Calculated properties

- Cs3Li2Cl5 (space group Imm2): r²SCAN+rVV10 net spin moment 0.00 μB/atom
- Ruddlesden-Popper Ba₂RuO₄, face: (0 0 1): the study of a magnetic slab (r²SCAN) excess magnetic moment of the highest-moment element at the surface relative to the bulk 0.01 μB
- Mn3Al4 (space group Immm): r2SCAN E_f -0.18 eV atom⁻¹
- NaIr(SO₄)₂ (space group C2/m): r²SCAN+rVV10 bulk modulus B 54 GPa
- argyrodite Li₆O(PO₄)Br (110): r2SCAN γ_surf 0.66 J/m²
- RaBi₂Mo₄O₁₆ (space group C2/c): HSE06 calculated E_g (direct) 3.95 eV
- Ba(OCN)I (space group Pnma), (100) surface: r2SCAN E_vac − E_VBM 6.09 eV
- Cu5V2O10 (space group P21/c): r²SCAN+U+rVV10 volume 11.3 Å³ per atom; vs lab value: volume = 11.50 Å³/atom (diffraction)
- Sc₂Ni₃Ge₅ (space group Cmc2₁): r2SCAN E_f -0.52 eV atom⁻¹
- La₃MnFeS₇ (space group P6₃): HSE06 calculated E_g (direct) 2.33 eV
- CaMg₂As₂ (101̄2) (space group P3̄m1): r2SCAN γ_surf 0.80 J/m²
- ZnInAsSe (space group P4̄m2): r²SCAN+rVV10 net spin moment 0.00 μB/atom
- Ti₅NiSb₃ (space group P6₃/mcm): r2SCAN G-modulus 72 GPa, Young's modulus E 181 GPa
- Sr₄Ru₂O₉ (space group P321): r2SCAN volumetric mass density 5.30 g/cm^3, formation energy with respect to competing phases -50 meV per atom, E_coh 5.34 eV atom⁻¹
- Ba2Ru2O7 (space group Fd-3m): PBEsol+DMFT at 600 K relative spectral weight of the magnetic ions at the poorer edge of that gap 0.00 %
- CrNb3S6 (space group P6322), (0001) surface: r²SCAN+rVV10 electron work function 4.19 eV
- Ti₃SiC₂ MAX phase: r2SCAN net spin moment 0.00 μB/atom
- Pd₆Zn₂B (space group Fm3̄m): the RPA on formation and cohesion (on r²SCAN's orbitals) RPA atomization energy per atom 3.69 eV atom⁻¹, formation energy in the random phase approximation -0.44 eV atom⁻¹
- ZrAgIn (space group F4̄3m): r2SCAN volumetric mass density 7.69 g/cm^3, formation energy with respect to competing phases 135 meV per atom, E_coh 3.81 eV atom⁻¹
- antifluorite Mg₂Ge: a photovoltaic cell's simulation (drift-diffusion, with HSE06's gap and AMSET on r²SCAN's bands) η_PV (638 nm laser illumination) 0.373 %, J–V curve fill factor at a laser wavelength of 638 nm 32 %, I_sc per watt of incident laser power at 638 nm 281 mA/W, open-circuit voltage under 638 nm laser illumination 0.04 V
- RbInBr₂ (112̄6) (space group R3̄m): r²SCAN+rVV10 (remark: perhaps lowered by a distortion) γ_surf 0.19 J/m²
- Zn₂SnSiN₄ (space group Pmn2₁): derived from DFT (r²SCAN) energy gap E_g of the r²SCAN calculation used as input to G₀W₀ 1.64 eV
- dimorphite (As₄S₃): diffusion Monte Carlo on cohesion (with LDA's fixed nodes, against r²SCAN+rVV10) change in cohesive energy on going from DFT to diffusion QMC -0.18 eV atom⁻¹
- Sr₂ZnMoO₆ (space group I4/m): r2SCAN volumetric mass density 5.79 g/cm^3, formation energy with respect to competing phases 3 meV per atom, E_coh 5.37 eV atom⁻¹